LiCu2 [R-3m] by phonons alone in PBEsol, at 300 K → electron mean free path at 300 K 18.0 nm
rock-salt BaTe [Fm-3m] by r2SCAN+rVV10 → volume 43 Å3/atom; vs experimental value: volume = 42.62 Å³/atom (diffraction)
Sr₂Cu₂I [P6̄m2] by DFT-r2SCAN → net magnetic moment μ 0.0 Bohr magnetons per atom
Na₄Ga₃Ge₃O₁₂Cl [P4̄3n] by DFT-HSE06 → calculated minimum direct band gap 5.46 eV
cubic antiperovskite Ba₃BiN by r2SCAN+rVV10 → volume 34 Å3/atom
PbHfO₃ [Ima2] by DFT-r2SCAN → electron density-of-states effective mass 0.39 m₀, electron effective mass in the lightest direction 0.26 m₀, largest principal value of the conduction-band effective mass tensor 0.54 m₀, splitting between the lowest and next conduction bands at the conduction band minimum 1.22 eV, DOS effective mass md* for holes 1.28 m₀, smallest principal effective mass of holes 0.64 m₀
NaAlS₂ [R3̄m] by r2SCAN+rVV10 → net magnetic moment μ 0.0 Bohr magnetons per atom
Sr2ZrTiO6 [P21/c] by DFT-r2SCAN → εs 75